Calculated properties

Ba2 Ga1 Nb1 O6 (Fm-3m) was studied in DFT (r2SCAN), where its mass per unit volume equals 6.755 g/cm^3, its average nearest-neighbor distance ⟨d_NN⟩ equals 2.175 Å, its unit cell dimension a equals 8.064 Å and its ⟨d⟩ from the Nb site to its 6 NNs equals 2.003 Å.

Within DFT (PBEsol), BaCo2Ge2 (I4/mmm) is found to have a mass per unit volume of 7.074 g/cm^3, an average nearest-neighbor distance ⟨d_NN⟩ of 2.509 Å, a unit cell dimension a of 3.963 Å, a cell length c of 11.97 Å and a ⟨d⟩ from the Ba site to its 16 NNs of 3.467 Å. Experiment gives it a = 4.086, c = 11.779 Å (X-ray diffraction).

Al2 Bi3 Ga2 Sb1 (C2) was studied in DFT (r2SCAN), where its mass per unit volume equals 6.229 g/cm^3, its average nearest-neighbor distance ⟨d_NN⟩ equals 2.705 Å, its unit cell dimension a equals 14.11 Å, its b-axis length equals 6.309 Å, its cell length c equals 6.308 Å and its β (conventional cell) equals 116.5 °.

BaCaAuBi (F-43m) was studied in DFT (r2SCAN), where its mass per unit volume equals 7.571 g/cm^3, its average nearest-neighbor distance ⟨d_NN⟩ equals 3.464 Å, its unit cell dimension a equals 7.999 Å and its ⟨d⟩ from the Bi site to its 8 NNs equals 3.464 Å.

Sc4SbS4 (I4/m) was studied in DFT (r2SCAN), where its mass per unit volume equals 3.723 g/cm^3, its average nearest-neighbor distance ⟨d_NN⟩ equals 2.622 Å, its unit cell dimension a equals 8.590 Å, its cell length c equals 5.195 Å and its ⟨d⟩ from the Sb site to its 4 NNs equals 2.802 Å.

Within DFT (r2SCAN), In1 Mo3 (P4/mmm) is found to have a mass per unit volume of 9.826 g/cm^3, an average nearest-neighbor distance ⟨d_NN⟩ of 2.746 Å, a unit cell dimension a of 3.330 Å, a cell length c of 6.137 Å and a mean radius of the first coordination shell around the molybdenum site of 2.860 Å.

AuBiAs (P3m1) was studied in DFT (r2SCAN), where its mass per unit volume equals 11.29 g/cm^3, its average nearest-neighbor distance ⟨d_NN⟩ equals 2.723 Å, its unit cell dimension a equals 4.093 Å, its cell length c equals 4.875 Å and its ⟨d⟩ from the Bi site to its 6 NNs equals 3.005 Å.

Br2 Cl1 Sr1 Tl1 (P21/m) was studied in DFT (r2SCAN), where its mass per unit volume equals 4.622 g/cm^3, its average nearest-neighbor distance ⟨d_NN⟩ equals 3.061 Å, its unit cell dimension a equals 7.678 Å, its b-axis length equals 4.755 Å, its cell length c equals 9.593 Å and its β (conventional cell) equals 91.62 °.